First-principles data

At the PBEsol level, Y3Co7Cu2 in R-3m (with the lattice vectors of Y3Co7Pt2) shows a computed band gap of 0.00 eV.
In experiments on Cu2GeSe3 (tetragonal) at ambient pressure, the density is 5.57 g/cm³ (experimental, not X-ray). At the PBEsol level, Cu2GeSe3 in Fdd2 (pressure: 2 GPa) shows a unit-cell edge length a of 7.772 Å, a unit-cell parameter b of 23.34 Å, a c-axis lattice parameter of 10.97 Å, a mass density of 5.830 g/cm3, a mean nearest-neighbour (NN) spacing of 2.358 Å and a shortest Se–X distance (X in the first shell) of 2.344 Å.
According to r2SCAN+rVV10, C7H5NO5 in P-1 (ε_biax = -1.6% in the (100) plane) (remark: doubtful) has a m_e* of 3.23 m_e.
At the r2SCAN level, Pb4ZnS4Se in R3m shows a computed band gap of 1.04 eV.
According to PET-OMat-S (machine-learned potential), Mg2Pd2Ga in Immm has a polycrystalline shear modulus in the Voigt-Reuss-Hill approximation of 25.57 GPa, a modulus of elasticity (Hill average) of 69.45 GPa, a Poisson's ratio from the Hill-averaged bulk and shear moduli of 0.358, a speed of sound (longitudinal, polycrystalline) of 4.331 km s⁻¹, a shear sound speed (polycrystalline) of 2.038 km s⁻¹ and a Debye temperature from elastic wave velocities of 261.2 K.
At the PBEsol+DMFT level, NbPt3Se6Te2 in P3m1 shows a maximum dynamically screened moment of a d shell in the paramagnetic state of 0.389 Bohr magnetons, a max. d-shell μ_inst of 1.756 Bohr magnetons and a quasiparticle mass enhancement 1/Z of 1.216.
According to r2SCAN, Zr2HfWN4 in C2/m has a mean Hf-site bond distance (CN = 6) of 2.195 Å.
At the HSE06 level, GaAl6NAs6 in Cm (under uniaxial strain of +2.4% in the [100] direction) shows a computed band gap of 0.91 eV.
According to HSE06+D3, HfGe2SSe5 in Cm has a mass density of 5.686 g/cm3, a mean nearest-neighbour (NN) spacing of 2.495 Å, a unit-cell edge length a of 6.286 Å, a unit-cell parameter b of 10.93 Å, a c-axis lattice parameter of 6.385 Å and an angle β between the conventional lattice vectors a and c of 91.82 degrees.
At the HSE06 level, ordered CdS0.6Te0.4 in Imm2 (ε_biax = +0.75% in the (010) plane) shows a longest center-to-vertex distance in the Cd coordination polyhedron of 2.830 Å and a strain perpendicular to the (010) plane of -0.670 %.
At the PBEsol level, TaNb2MoC4 in P-1 (C2/m configuration) shows a density of states N(E) averaged over approximately E_F ± 0.4 eV of 0.370 states/eV per atom.
At the PET-OMat-S (machine-learned potential) level, AgTaO3 in Pm-3m shows a speed of sound (longitudinal, polycrystalline) of 5.977 km s⁻¹, a shear sound speed (polycrystalline) of 3.077 km s⁻¹ and a Debye temperature from elastic wave velocities of 438.9 K.
At the rev-vdW-DF2 level, Sn4Se3SC4N4F4 in Pm (ε_biax = -0.75% in the (001) plane) shows a V/N of 20.3 Å³ per atom.
According to r2SCAN, Ba6MgLi in I4/mmm has an E_form of 0.00 eV/atom.
According to PET-OMAD-S (machine-learned potential), Ga3AlBN5 in R3m has a C44 of 92.12 GPa, a Poisson's ratio from the Hill-averaged bulk and shear moduli of 0.326, a Vickers hardness predicted by an empirical model of 12.19 GPa, a speed of sound (longitudinal, polycrystalline) of 7.742 km s⁻¹, a shear sound speed (polycrystalline) of 3.937 km s⁻¹ and a Debye temperature from elastic wave velocities of 607.6 K.
According to PBEsol, Sr4Au3Sb in I4/mmm (ε_biax = -1% in the (001) plane) has a V/N of 27.6 Å³ per atom.
At the PBEsol+D3(BJ) level, C6H12N4O8Ge in P-1 shows a computed lowest direct band-gap energy E_dir of 3.133 eV.
At the MACE-MPA-0 (machine-learned potential) level, Co7Rh in Imm2 shows a compression modulus of 203 GPa.
At the r2SCAN level, Pd9NiAg2 in P4/mmm (ε_biax = -2% in the (001) plane) (remark: doubtful) shows a V/N of 14.8 Å³ per atom.
At the PET-MAD-S 1.6 (machine-learned potential) level, Sc3GaAl3N7 in R3m shows a frequency of the lowest Γ-point optical mode (negative values denote imaginary frequencies) of 93.24 cm⁻¹.
At the LDA level, ordered GaP0.5As0.5 in Cm (ε_biax = +2% in the (010) plane) shows an elastic strain energy of 9.118 meV per atom and a mean biaxial stress (tension positive) of 3.381 GPa.
According to GW (G₀W₀@r2SCAN), Sr2FeAsO6 in I4/m (in the ferromagnetic phase) has a median of the energy distribution of optical transitions of 10.21 eV.
At the MACE-MPA-0 (machine-learned potential) level, Pb6STe5 in C2/m (remark: without LO-TO splitting) shows a highest optical phonon frequency at Γ of 180 cm⁻¹.
At the PBEsol level, Ti2Co3Ni2Al3 in P4mm (pressure: 2 GPa) shows a density of states N(E) averaged over approximately E_F ± 0.2 eV of 0.750 states/eV per atom, a degree of spin polarisation around E_F of 3.80 % and a largest local spin magnetic moment μ_spin of 0.386 Bohr magnetons.
At the r2SCAN level, Sc2Pt6B in Fm-3m (remark: doubtful) shows a density of states N(E) averaged over approximately E_F ± 0.2 eV of 0.672 states/eV per atom.
In the lab, BP (F-43m) shows a smallest direct gap of 4.25 eV (film, photo- and electroreflectance). According to HSE06, wurtzite BP in P6_3mc (sheared by +6.75% between the [1-100] and [11-20] axes) has a computed lowest direct band-gap energy E_dir of 2.650 eV, a hole effective mass (harmonic mean over directions) of 0.337 m_e, an elastic strain energy of 30.77 meV per atom and a shearing stress (τ) of 12.64 GPa.
According to PET-OMat-S (machine-learned potential), Zr2VSb in P4/mmm (remark: without LO-TO splitting) has a highest optical phonon frequency at Γ of 209 cm⁻¹.
According to r2SCAN, La4O3 in I4/mmm (-1% biaxial strain in the (001) plane) has a V/N of 19.6 Å³ per atom.
At the GAM level, Co4FePtNi12 in P-1 (under uniaxial strain of +2% in the [100] direction) shows a density of states N(E) averaged over approximately E_F ± 0.4 eV of 1.214 states/eV per atom, a degree of spin polarisation around E_F of -76.16 % and a largest local spin magnetic moment μ_spin of 2.935 Bohr magnetons.
According to HSE06, Sm2CrMoO8 in I-4m2 (under uniaxial strain of +3% in the [001] direction) has a magnetic moment per atom of 1.00 μ_B/atom.
According to r2SCAN+SOC, PrTiGe in P4/nmm (ε_biax = +0.8% in the (100) plane) has a largest local spin magnetic moment μ_spin of 2.147 Bohr magnetons and a largest orbital moment magnitude on any atom of 0.428 Bohr magnetons.
At the HSE06 level, Mg2V2O7 in P-1 (-3% biaxial strain in the (001) plane) (remark: doubtful) shows a m_e* of 3.73 m_e.